Computed values

[r2SCAN] Ca2Mg(BO3)2 (C2/m): formation energy = -3.05 eV/atom
[r2SCAN] GaZn2AgO4 (I-42m): energy above hull = 79 meV/atom, cohesive energy = 3.95 eV/atom, density = 6.15 g/cm³
[r2SCAN] CsCl-type SrO: strongest infrared line = 127 cm-1, strongest infrared line's intensity = 1425 km/mol, total infrared intensity = 1425 km/mol, highest polar longitudinal frequency = 461 cm-1 [expt.: SrO (Fm-3m): zone-centre LO phonon = 472 cm⁻¹]
[r2SCAN] Hf3Ge2 (P4/mbm): rms displacement along one axis at 298 K (Hf) = 0.063 Å, rms displacement along one axis at 298 K (Ge) = 0.063 Å
[r²SCAN + spin-orbit coupling] HfGeTe4 (Cmc21), hole transport (remark: The undoped crystal's own electrons and holes change the coefficient by 10 μV/K or more up to 10¹⁸ per cm³ at 600 K and up to 10¹⁹ at 900 K, and the second set's often at heavier doping and lower temperature too. Those values hang on the gap, and on giving electrons and holes the same relaxation time. r2SCAN usually makes a gap too narrow. HSE06 gives these bands a gap of 0.64 eV): Seebeck coefficient at 300 K (doping 1e+18 per cm³) = 370 μV/K, Seebeck coefficient at 300 K (doping 1e+19 per cm³) = 187 μV/K, Seebeck coefficient at 300 K (doping 1e+20 per cm³) = 70 μV/K, Seebeck coefficient at 300 K (doping 1e+21 per cm³) = 34 μV/K
[r2SCAN] Pr4Na2O2Cl9 (P21/m), temp. 300 K: frequency below which heat is carried (50%) = 33 cm-1, frequency below which heat is carried (90%) = 411 cm-1
[r2SCAN] ZnZr12Mg3 (P4/mmm): electron phonon coupling lambda = 0.56, three lowest branches share of lambda = 13 %, superconducting temperature = 1.7 K, superconducting temperature anisotropic = 1.8 K, superconducting temperature by McMillan's formula = 1.9 K, superconducting temperature by Allen and Dynes formula = 1.9 K
[r²SCAN+rVV10] YBiSe3 (P21/m), at 600 K: lattice thermal conductivity (a) = 0.68 W/(m K), lattice thermal conductivity (b) = 1.3 W/(m K), lattice thermal conductivity (c) = 0.65 W/(m K)
[HSE06 + spin-orbit coupling] In7Pt3 (Im-3m): undoped conductivity over relaxation time (300 K) = 450 ×10¹⁸ per Ω m s, undoped conductivity over relaxation time (600 K) = 450 ×10¹⁸ per Ω m s, undoped conductivity over relaxation time (900 K) = 450 ×10¹⁸ per Ω m s
[r2SCAN] AgSr2SbO6 (P21/c): rms displacement at 298 K (Sb, a) = 0.068 Å, rms displacement at 298 K (Sb, b) = 0.061 Å, rms displacement at 298 K (Sb, c) = 0.076 Å, rms displacement at 298 K (O, a) = 0.097 Å, rms displacement at 298 K (O, b) = 0.096 Å, rms displacement at 298 K (O, c) = 0.102 Å
[r2SCAN] WCuBa2O6 (I4/mmm): nearest neighbours (W–O) = 1.91 Å, nearest neighbours (Cu–O) = 1.99 Å, nearest neighbours (Ba–O) = 2.78 Å
[HSE06 + spin-orbit coupling] AgBa4Sb3O12 (Im-3m), hole transport: highest power factor over relaxation time (300 K) = 8.7 ×10¹⁰ W/(m K² s), highest power factor over relaxation time (600 K) = 24 ×10¹⁰ W/(m K² s), highest power factor over relaxation time (900 K) = 32 ×10¹⁰ W/(m K² s)
[HSE06 + spin-orbit coupling] monoclinic ZrO2 (P21/c), n-type conduction: Seebeck coefficient at 900 K (doping 1e+18 per cm³) = -747 μV/K, Seebeck coefficient at 900 K (doping 1e+19 per cm³) = -549 μV/K, Seebeck coefficient at 900 K (doping 1e+20 per cm³) = -352 μV/K, Seebeck coefficient at 900 K (doping 1e+21 per cm³) = -169 μV/K
[r2SCAN] skutterudite-type NiP3: volume = 14.8 Å³/atom [expt.: volume = 14.92 Å³/atom (diffraction)]
[PBEsol on HSE06 bands + spin-orbit coupling] MgZnSe2 (P-4m2), holes: highest phonon energy = 43 meV
[r²SCAN + spin-orbit coupling] Ga2Ca5As6 (Pbam), hole transport (remark: The undoped crystal's own electrons and holes change the coefficient by 10 μV/K or more up to 10¹⁹ per cm³ at 600 K and up to 10²⁰ at 900 K, and the second set's often at heavier doping and lower temperature too. Those values, of which some even have their sign reversed, hang on the gap, and on giving electrons and holes the same relaxation time. r2SCAN usually makes a gap too narrow. HSE06 gives these bands a gap of 0.69 eV): Seebeck coefficient at 900 K (doping 1e+18 per cm³) = -35 μV/K, Seebeck coefficient at 900 K (doping 1e+19 per cm³) = 70 μV/K, Seebeck coefficient at 900 K (doping 1e+20 per cm³) = 224 μV/K, Seebeck coefficient at 900 K (doping 1e+21 per cm³) = 48 μV/K
[r²SCAN+U] CrErTeO6 (P-31c), temp. 600 K: lattice thermal conductivity within one 100 nm grain (a) = 4.7 W/(m K), lattice thermal conductivity within one 100 nm grain (b) = 4.7 W/(m K), lattice thermal conductivity within one 100 nm grain (c) = 3.8 W/(m K)
[HSE06 + spin-orbit coupling] AlIn2AsSe3 (Cm), n-type conduction: Seebeck coefficient at 900 K (doping 1e+18 per cm³) = -409 μV/K, Seebeck coefficient at 900 K (doping 1e+19 per cm³) = -221 μV/K, Seebeck coefficient at 900 K (doping 1e+20 per cm³) = -95 μV/K
[r2SCAN] SmPS (Pnma), temp. 600 K: median speed (heat carriers along the best direction) = 1.9 km/s, median lifetime (heat carriers along the best direction) = 5.5 ps
[r2SCAN] MoMgRa2O6 (Fm-3m), temp. 600 K: frequency below which heat is carried (50%) = 60 cm-1, frequency below which heat is carried (90%) = 287 cm-1
[r²SCAN+rVV10] HgCdTeS (R3m): theoretical band gap with spin-orbit coupling = 0.00 eV
[r2SCAN] Sn3La5C (P63/mcm) (remark: has imaginary modes): most imaginary phonon frequency = -44 cm-1, highest phonon frequency = 438 cm-1
[r²SCAN + spin-orbit coupling] CuAg2SbS4 (I-42m), n-type conduction (remark: The undoped crystal's own electrons and holes change the coefficient by 10 μV/K or more up to 10¹⁸ per cm³ at 300 K, up to 10¹⁹ at 600 K and up to 10²⁰ at 900 K, and the second set's often at heavier doping and lower temperature too. Those values hang on the gap, and on giving electrons and holes the same relaxation time. r2SCAN usually makes a gap too narrow. HSE06 gives these bands a gap of 0.68 eV): highest power factor over relaxation time (with a coefficient of at least 100 microvolt per K, 600 K) = 14 ×10¹⁰ W/(m K² s)
[r²SCAN+rVV10] Mn2Ga2Se5 (P-3m1), at 300 K: cubic forces at classical thermal displacements percent of harmonic = 21, four phonon percent of heat carrying phonons scattering = 10, tunnelling percent of conductivity = 5
[r²SCAN+rVV10] TlHgO (C2/m), at 300 K: frequency below which heat is carried (50%) = 31 cm-1, frequency below which heat is carried (90%) = 86 cm-1
[HSE06 + spin-orbit coupling] Al4SbAs3 (P-43m): undoped carriers of each sign (600 K) = 1.7e+14 per cm³, undoped carriers of each sign (900 K) = 1.7e+16 per cm³
[r2SCAN] SbO5S (P-1) (remark: has imaginary modes): most imaginary phonon frequency = -77 cm-1, highest phonon frequency = 1267 cm-1, highest longitudinal phonon frequency at gamma = 1258 cm-1
[r²SCAN+rVV10 and r²SCAN] CuH10C10P2O2I (C2) (remark: signs depend on the cell's orientation): piezoelectric stress coefficient (e14) = 0.01 C/m², piezoelectric stress coefficient (e16) = -0.09 C/m², piezoelectric stress coefficient (e21) = -0.04 C/m², piezoelectric stress coefficient (e22) = -0.06 C/m², piezoelectric stress coefficient (e23) = -0.03 C/m², piezoelectric stress coefficient (e25) = 0.02 C/m²
[r2SCAN] ReO2 (Pbcn): mean phonon frequency (Re) = 216 cm-1, mean phonon frequency (O) = 532 cm-1
[r²SCAN+rVV10 and r²SCAN] CuAu-type GaInAs2 (remark: signs depend on the cell's orientation): piezoelectric stress coefficient (e15) = 0.14 C/m², piezoelectric stress coefficient (e31) = 0.18 C/m²
[r2SCAN] PtCu2Ho2Ba3O10 (C2/m): nearest neighbours (Cu–O) = 1.94 Å, nearest neighbours (Pt–O) = 2.01 Å, nearest neighbours (Ho–O) = 2.24 Å, nearest neighbours (Ba–O) = 2.50 Å
[r2SCAN] AlScMnS4 (Imma), temp. 300 K: lattice thermal conductivity (a) = 6.2 W/(m K), lattice thermal conductivity (b) = 6.8 W/(m K), lattice thermal conductivity (c) = 6.1 W/(m K)